compound  space group  case  theory  remark  volume [Å³/atom]  experiment
MoSi2-type Zr2Pd  I4/mmm  -  MACE-MPA-0 (machine-learned potential)  -  20.0  volume 19.87 Å³/atom (diffraction)
Ca4FeNi2C5  C2/m, no. 12  +1.5% biaxial strain in the (001) plane  HSE06  not the ground state; doubtful  16.4  -
MgHgTe2  Fdd2  -  PBEsol  -  33.9  -
PtCu3  P4/nmm, no. 129  -  r²SCAN  -  12.5  -